Q: What does rVV10 give for AsOF [P-1] (remark: without LO-TO splitting)?
A: The highest-frequency Γ mode without LO–TO splitting is 645 1/cm.

Task: estimate the HSE06 result for BaMgIn3 [I-4m2] (+0.5% biaxial strain in the (001) plane) (remark: without LO-TO splitting).
Answer: highest-frequency Γ mode without LO–TO splitting 189 1/cm

Q: What does HISS+SOC give for WIrGe [F-43m] (remark: without LO-TO splitting)?
A: The highest-frequency Γ mode without LO–TO splitting is 223 1/cm.

Q: What does rVV10 give for SnVSe2Te2 [P3m1] (remark: without LO-TO splitting)?
A: The highest-frequency Γ mode without LO–TO splitting is 270 1/cm.

Q: What does PET-MAD-S 1.6 (machine-learned potential) give for ordered Rb₀.₂₅K₀.₅Na₀.₂₅Br [P2/m] (remark: without LO-TO splitting)?
A: The highest-frequency Γ mode without LO–TO splitting is 153 1/cm.

Q: What does HSE06 give for fluorite-type NiSi<sub>2</sub> (+3% uniaxial deformation along [110], cell otherwise fixed) (remark: without LO-TO splitting)?
A: The highest-frequency Γ mode without LO–TO splitting is 329 1/cm.

Task: estimate the PBE0 result for SrRuZnH6 [R3m] (on the lattice of SrRuCdH6) (remark: without LO-TO splitting).
Answer: highest-frequency Γ mode without LO–TO splitting 1905 1/cm

Q: What does PBEsol give for CaSiSeO<sub>6</sub> [P312] (remark: without LO-TO splitting)?
A: The highest-frequency Γ mode without LO–TO splitting is 763 1/cm.

Task: estimate the LDA result for WPt<sub>2</sub>Cu [P4/mmm] (remark: without LO-TO splitting).
Answer: highest-frequency Γ mode without LO–TO splitting 231 1/cm

Q: What does LDA give for tetradymite-type Sb2SeTe2 [R-3m] (remark: without LO-TO splitting)?
A: The highest-frequency Γ mode without LO–TO splitting is 180 1/cm.
Experiment gives it a highest zone-centre phonon of 168 cm⁻¹ (rhombohedral tetradymite-type, 300 K, polarised micro-Raman).

Task: estimate the r²SCAN result for In3Al3P2Sb4 [P3m1] (remark: without LO-TO splitting).
Answer: highest-frequency Γ mode without LO–TO splitting 416 1/cm

Q: What does r²SCAN give for ordered Sr<sub>0.5</sub>Ca<sub>0.5</sub>Sb<sub>2</sub> [P-1] (+1% equibiaxial strain in (001), other strain components zero) (remark: without LO-TO splitting)?
A: The highest-frequency Γ mode without LO–TO splitting is 168 1/cm.

Q: What does MACE-MPA-0 (machine-learned potential) give for Ti<sub>2</sub>Pd<sub>3</sub>Ag [P4mm] (remark: without LO-TO splitting)?
A: The highest-frequency Γ mode without LO–TO splitting is 223 1/cm.

Task: estimate the PBEsol result for Pt<sub>7</sub>Ni<sub>2</sub> [P-31m] (under biaxial strain of +0.8% in the (11-20) plane) (remark: without LO-TO splitting).
Answer: highest-frequency Γ mode without LO–TO splitting 207 1/cm

Task: estimate the r²SCAN result for Lu2BiAsO8 [C2] (+1.2% biaxial strain in the (001) plane) (remark: doubtful: the cells may differ in a second way, such as a distortion that only some of them made, so their differences needn't come from the stated change; without LO-TO splitting).
Answer: highest-frequency Γ mode without LO–TO splitting 782 1/cm

Q: What does HSE06 give for TiIr<sub>2</sub>Al [I4/mmm] (remark: without LO-TO splitting)?
A: The highest-frequency Γ mode without LO–TO splitting is 350 1/cm.

Task: estimate the PBEsol result for TaHfV<sub>2</sub>N<sub>4</sub> [Pmm2] (remark: without LO-TO splitting).
Answer: highest-frequency Γ mode without LO–TO splitting 718 1/cm

Task: estimate the PET-OMat-S (machine-learned potential) result for ZrTaNb<sub>2</sub>Ge<sub>2</sub> [P4mm] (remark: without LO-TO splitting).
Answer: highest-frequency Γ mode without LO–TO splitting 298 1/cm

Task: estimate the PBEsol result for Ba<sub>2</sub>SrNb<sub>2</sub>O<sub>8</sub> [R-3m] (constrained to the Ba<sub>2</sub>SrV<sub>2</sub>O<sub>8</sub> lattice) (remark: without LO-TO splitting).
Answer: highest-frequency Γ mode without LO–TO splitting 902 1/cm

Task: estimate the HSE06 result for CuAu<sub>2</sub>AsS<sub>4</sub> [I-42m] (remark: without LO-TO splitting).
Answer: highest-frequency Γ mode without LO–TO splitting 357 1/cm

Q: What does PET-OMAD-S (machine-learned potential) give for CsLiS [P4/nmm] (remark: without LO-TO splitting)?
A: The highest-frequency Γ mode without LO–TO splitting is 372 1/cm.

Q: What does r²SCAN give for AlBN2 [P-4m2] (remark: without LO-TO splitting)?
A: The highest-frequency Γ mode without LO–TO splitting is 1087 1/cm.

Task: estimate the CHGNet 0.3.0+D3(BJ) (machine-learned potential) result for KSc<sub>2</sub>FeO<sub>6</sub> [R-3] (remark: without LO-TO splitting).
Answer: highest-frequency Γ mode without LO–TO splitting 728 1/cm

Q: What does PET-MAD-S 1.6 (machine-learned potential) give for Si<sub>3</sub>Sb<sub>4</sub> [Fd-3m] (remark: without LO-TO splitting)?
A: The highest-frequency Γ mode without LO–TO splitting is 313 1/cm.